K2EuGeSe5 (P21/c) by HSE06+D3 -> spin magnetic moment of Eu 6.91 μ_B
Rb<sub>3</sub>Sb<sub>2</sub>Br<sub>9</sub> (P-3m1, trigonal) by MS2 -> unit-cell parameter a 7.862 Å, lattice constant c 9.723 Å; vs measured: a = 7.939, c = 9.718 Å (diffraction)